Calculated properties

Experiment gives ZrGeO4 (I41/a) at ambient pressure a volume of 10.41 Å³/atom (diffraction). ZrGeO4 [I-4m2] (at 8 GPa) was studied in DFT (PBEsol), where its volume equals 12.0 Å³ per atom.